DFT results

| Formula | Space group | Functional | Remark | Result | experimental value |
|---|---|---|---|---|---|
| Li₂AgAl | F4̄3m, no. 216 | PET-OMat-S (machine-learned potential) | - | cell volume per atom 15.7 Å³ per atom | volume = 16.00 Å³/atom (diffraction) |
| NbRh₃Al₂ | P4/mmm, no. 123 | PBEsol | without LO-TO splitting | ω_max(Γ) 376 cm^-1 | - |